DFT results

formula; symmetry; case; theory; remark; work function [eV]; lab value
SrAuSi3; I4mm; (100) surface, 6.6 Å film; r²SCAN; -; 3.98; -
L12 Ni3Fe; Pm-3m, no. 221; (1 1 1)-oriented surface, 10.2 Å thick film; revPBE; -; 4.88; -
Zr3CN; -; thin film exposing the (0001) face, ~10 Å thick, outermost C replaced by O; PBEsol; -; 4.19; -
delta-Ni2Al3; -; (0001)-oriented surface, 19.7 Å thick film; LDA; -; 4.37; -
HfZr2N3; P-3m1; (10-10) surface, 11.1 Å film; r2SCAN+rVV10; -; 3.90; -
FeS; -; sheet; LDA; -; 4.80; -
Zr2CN; R-3m, no. 166; (11-20)-oriented surface, 9.8 Å thick film; optB88-vdW; -; 3.41; -
AuAg; R-3m, no. 166; (11-20)-oriented surface, 8.8 Å thick film; PW91; -; 4.63; -
PTaC2; P3m1; sheet, 2 layers; LDA; doubtful; 6.12; -
delafossite CuInO2; R-3m; (10-10) surface, 3.8 Å film; SCAN; -; 5.62; -
PdSi; P4/nmm; (100) surface, 13.6 Å film; PBE; -; 4.71; -
PtCuSn2; P-3m1, no. 164; (10-10)-oriented surface, 10.6 Å thick film; RPBE; -; 4.15; -
Nb2CS2; -; phosphorus replacing sulfur in a sheet, 25% P doping; PBEsol; doubtful; 5.95; -
AuAgZn2; Fm-3m; (110) surface, 4.4 Å film; PBEsol; -; 4.52; -
TiZrN2; P4/mmm; (110) surface, 4.4 Å film; r2SCAN+SOC; -; 2.47; -
W2Mo5; C2/m; (001) surface, 10.3 Å film; PBE; -; 3.95; -
HfCoNiSi2; I-4m2, no. 119; (1 0 0)-oriented surface, 3.7 Å thick film; PBE; -; 4.40; -
LaIn3; Pm-3m, no. 221; (1 1 1)-oriented surface, 8.3 Å thick film; vdW-DF-C09; -; 3.36; -
MoGeSi; Cmcm; (001) surface, 4.6 Å film; optB88-vdW; -; 4.37; -
FeCoNi; Imm2, no. 44; (1 0 0)-oriented surface, 3.7 Å thick film; PBE; -; 4.31; -
NbS2; R-3m, no. 166; ultrathin sheet, layer count 3; r2SCAN+rVV10; -; 5.45; -
MgAu; -; thin film exposing the (110) face, ~9 Å thick, outermost Mg replaced by Zn; PBEsol; -; 4.67; -
TaSe2; P6_3/mmc, no. 194; ultrathin sheet, layer count 2; PBE+D3(BJ); -; 5.40; TaSe2 (P63/mmc): work function 5.5 eV (film, 4 layers, in-situ ultraviolet photoemission)
PdNiGeSi; -; thin film exposing the (100) face, slab thickness of about 8 Å, indexed in the ordered cell, Ge atoms nearest the surface replaced with Ta; optB88-vdW; -; 4.50; -
BaGe5; Imma; (110) surface, 4.2 Å film; PBEsol; -; 4.13; -
CoNiSi2; Pmc2_1, no. 26; (0 1 0)-oriented surface, 17.3 Å thick film; PBEsol; -; 4.25; -
3R-TaS2; R3m; sheet, 2 layers; PBE+D3(BJ); -; 5.96; TaS2 (P63/mmc): work function 5.6 eV
OsSb2; -; thin film exposing the (100) face, ~9 Å thick, outermost Sb replaced by Bi; PBEsol; -; 4.39; -
hcp Y; -; (0001)-oriented surface, 8.4 Å thick film; PBEsol; -; 3.37; Y (hcp, P63/mmc): work function 3.1 eV (polycrystal)
PdSe; P6_3/mmc, no. 194; (11-20)-oriented surface, 5.7 Å thick film; r²SCAN; -; 5.03; -
3R-NbSe2; R3m; sheet, 4 layers; rev-vdW-DF2; -; 5.75; NbSe2 (P63/mmc): work function 5.9 eV
TaTiSi2; -; thin film exposing the (010) face, slab thickness of about 10 Å, indexed in the ordered cell, Ta atoms nearest the surface replaced with Nb; HSE06; -; 4.03; -